* γ-Nb4N3 in I4/mmm, (100) surface, 10.9 Å film: PET-OMat-S (machine-learned potential) surface energy γ 1.30 J/m2
* SnGe3 in R3m, As substituting for Ge (next to 1 Ge and 3 Sn), 1 in 21: r²SCAN energy of substitution 0.20 eV
* rhombohedral Sb2Se3 in R-3m, No. 166, 2D slab, 2 monolayers: PET-MAD-S 1.6+D3(BJ) (machine-learned potential) cleaving energy 0.37 J/m2
* cubic diamond (C), (1 1 1) slab, 14.4 Å thick hydrogen-passivated film: PBE0@PBE electron affinity (EA) 0.45 eV
* Ge3Si3N8 in Pm: HSE06@PBE computed width of the largest electronic gap close to EF 4.537 eV, computed gap between the highest occupied and lowest unoccupied levels 4.537 eV
* HfZrSe3Te in Pm, No. 6, 2D slab, thickness 1 layer: LDA E_f -1.18 eV atom⁻¹
* Ta3N5 in Cmcm: MACE-MPA-0 (machine-learned potential) average volume per atom 12.9 Å3/atom [expt.: volume 12.73 Å³/atom (diffraction)]
* YRu2Si2 in I4/mmm, No. 139, hafnium substituting for yttrium (Hf_Y), substitution level 1/5: PET-OMat-S (machine-learned potential) energy of substitution 1.05 eV
* SnPtS4 in C2/m, No. 12, 2D slab, thickness 1 layer: PBE+D3(BJ) cleaving energy 0.38 J/m2
* RbKS3 in Cmc2_1, No. 36: GGA-PBEsol Debye characteristic temperature from elastic data 212.2 K
* NaAu2CdGe2 in Imm2, No. 44: GGA-PBE mean density of states in a window of roughly ±0.2 eV centred on EF 0.268 states/eV per atom, modulus of rigidity (Hill average) 15.59 GPa, polycrystalline Young's modulus (Hill) 42.23 GPa
* ScSbSe2Te in R3m, No. 160: PBE+D3(BJ) lowest zone-centre optic mode frequency (negative when imaginary) 51.80 cm⁻¹